Computed values

crystal  symmetry  case  theory  remark  result  observed
Pd5Al3  Pbam  -  PBEsol  -  unit-cell parameter a 5.358 Å; lattice parameter b 10.50 Å; cell length c 4.015 Å  a = 5.35, b = 10.41, c = 4.03 Å (diffraction, on the paper's own axes)
β-NaAlO2  -  -  PBEsol  -  calculated minimum direct energy gap 3.720 eV  -
chalcopyrite MgSiP2  I-42d  (110) slab, 4.1 Å thick  LDA  doubtful: it includes the strain energy of another functional's geometry  surface energy γ 0.89 J/m^2  -
NbMoN2  P-6m2  Mo(Nb)× center, calculated in a cell of 36 atoms  PBEsol  -  density of electronic states g(E) within roughly 0.4 eV on either side of the Fermi level 0.487 states/eV per atom  -
FeB-type TiSi  Pnma  (001) surface, 9.9 Å film  PBE  -  work function φ 4.08 eV  -
ScNi2  Fd-3m  Ta(Sc) center, 1/8 substitution  PBE  -  substitution energy E_sub 1.13 eV  -
ordered InSe0.5S0.5  R3m  freestanding sheet, 2-layer  PBE+D3(BJ)  doubtful  CBM depth below vacuum 4.48 eV  -
GaAl2As3  Cm  Va(As)× center (site 3 of 6), 36-atom supercell, elemental reference states  PBEsol  -  formation enthalpy 3.49 eV  -
tetragonal WO3  P4/ncc  Nb(W) center, 1/8 substitution  r2SCAN  doubtful: it includes the strain energy of another functional's geometry  substitution energy E_sub 0.69 eV  -
CaGa2  P63/mmc  -  r2SCAN  -  density of electronic states g(E) within roughly 0.2 eV on either side of the Fermi level 0.100 states/eV per atom  -
CsGaSe3  P21/c  (010) slab, 19.2 Å thick  vdW-DF-cx  -  CBM depth below vacuum 2.22 eV  -
HfTaC2  P4/mmm  -  LDA  -  density of electronic states g(E) within roughly 0.2 eV on either side of the Fermi level 0.270 states/eV per atom; mean Fermi velocity ⟨v_F⟩ 7.920 10⁵ m/s  -
AlIn3Ga2Te4S4  Pm  -  r2SCAN  -  unit-cell parameter a 6.874 Å; lattice parameter b 4.076 Å; cell length c 13.56 Å  -
α-CdSO4  -  -  r2SCAN+D3(BJ)  -  mean atomic volume 12.0 A^3/atom  volume = 12.12 Å³/atom (diffraction)
NiTi2  Fm-3m  (111) slab, 10.1 Å thick  PBE  -  work function φ 2.94 eV  -
Ag2PdSn  Pmmn  (100) slab, 7.0 Å thick  PBEsol  -  work function φ 4.63 eV  -
BaSrZrTiO6  F-43m  -  WC  -  formation energy per atom -3.29 eV atom⁻¹  -
ordered PbTe0.75S0.25  Pm-3m  -  LDA  doubtful: the cell and its end members may not have kept one structure  mixing energy relative to PbS and PbTe in the Fm-3m structure 62.14 meV atom⁻¹  -
InGa2Te3  -  sheet  PBEsol  doubtful: the cell and its end members may not have kept one structure  alloy formation energy referenced to the corresponding GaTe and InTe sheets 4.937 meV atom⁻¹  -
WMoSi4  C2/m  (100) surface, 11.8 Å film  SevenNet-0 (machine-learned potential)  -  surface energy γ 1.18 J/m^2  -
SiO2  Pna21  (010) slab, 7.1 Å thick  PBE+D3  -  calculated minimum direct energy gap 3.901 eV  bulk SiO2 (P42/mnm): optical gap = 8.75 eV (single crystal, 290 K, optical absorption threshold)
BiSb3Se3Te3  Cm  Va(Sb)× center (site 1 of 3), 30-atom supercell, elemental reference states  PBE+D3(BJ)  -  formation enthalpy 2.11 eV  -
Sr2FeH6  Fm-3m  Va(H)× center, 36-atom supercell, elemental reference states  r2SCAN  -  formation enthalpy 1.61 eV  -
YB2C2  P4/mbm  (101) slab, 8.8 Å thick  r2SCAN  doubtful: it includes the strain energy of another functional's geometry  surface energy γ 1.97 J/m^2  -
Co2CrFe3O8  R-3m  -  rigid-ion Morse (force field)  not the ground state  mean atomic volume 10.4 A^3/atom  -
cuprostibite (Cu2Sb)  -  (001) slab, 18.5 Å thick  PBE  -  average nearest-neighbour interatomic distance 2.614 Å; height difference between the highest and lowest nuclei in the film 16.18 Å; minimum interatomic distance 2.538 Å  -
Ti3GeO8  P3m1  -  PBEsol  -  average electronic part of the relative permittivity 2.926  -
cotunnite-type CaH2  -  (010) slab, 5.3 Å thick  HSE06  -  valence band maximum below the vacuum level 4.92 eV  -
CdSnSeTe  R3m  -  PET-MAD-S 1.6 (machine-learned potential)  -  formation energy per atom -0.43 eV atom⁻¹  -
TiNiSi2  Pmmm  vanadium atom occupying a titanium lattice site, 1/8 substitution  PBEsol  -  density of electronic states g(E) within roughly 0.4 eV on either side of the Fermi level 0.534 states/eV per atom  -
Ru2Pt  Immm  Ru(Pt)× center, calculated in a cell of 27 atoms  PBEsol  -  average nearest-neighbor outward relaxation at the defect site -0.036 Å; maximum host-atom displacement Δr_max 0.043 Å  -
Co3NiSi8  Pm-3m  As(Si) center, 1/16 substitution  PBEsol  -  density of electronic states g(E) within roughly 0.4 eV on either side of the Fermi level 0.253 states/eV per atom  -